Calculated properties

We ran PET-MAD-S 1.6 (machine-learned potential) on Ta2GeSe (Imm2) and found that its average volume per atom is 17.5 Å³/atom.
We ran rev-vdW-DF2 on ordered W0.5Mo0.5 (Cmmm) and found that its average volume per atom is 15.8 Å³/atom.
We ran PBEsol on Ba2SrCl6 (P-62m) and found that its average volume per atom is 26.8 Å³/atom.
We ran SevenNet-0 (machine-learned potential) on Sr2HfTiO6 (I4/m) and found that its average volume per atom is 13.1 Å³/atom.
When LiGaO2 (Pna21) is measured, the volume is 10.75 Å³/atom (diffraction). We ran MACE-MPA-0 (machine-learned potential) on α-LiGaO2 (R-3m) and found that its average volume per atom is 9.1 Å³/atom.
When Cu5NiAl2 (Pn-3m) is calculated with r2SCAN, the average volume per atom is 11.9 Å³/atom.
When NaAu (Pm-3m) is calculated with PBEsol, the average volume per atom is 20.2 Å³/atom.
We ran PBE+D3(BJ) on NbWS2Se2 (Cm) and found that its average volume per atom is 19.0 Å³/atom.
In experiments on SnSb2Te4 (R-3m), the volume is 31.94 Å³/atom (diffraction). We ran LDA on SnSb2Te4 (R-3m) and found that its average volume per atom is 30.8 Å³/atom.
We ran PBE+D3(BJ) on ordered InSe0.5S0.5 (P3m1) and found that its average volume per atom is 27.4 Å³/atom.
We ran PET-OMAD-S (machine-learned potential) on ordered Nb3Al0.5Ga0.5 (Pm-3) and found that its average volume per atom is 16.9 Å³/atom.
When Ti3Co3SiGe2 (P-6) is calculated with PBEsol, the average volume per atom is 13.0 Å³/atom.
When Pt3S2Se4 (C2/m) is calculated with PBE+D3(BJ), the average volume per atom is 19.1 Å³/atom.
When GaAl2In2Sb5 (Cm) is calculated with r2SCAN, the average volume per atom is 31.5 Å³/atom.
We ran PBE on ordered Hf0.25Zr0.75N (Pm-3m) and found that its average volume per atom is 12.0 Å³/atom.
We ran PBEsol on Ta2NbN5 (Cmc21) and found that its average volume per atom is 12.7 Å³/atom.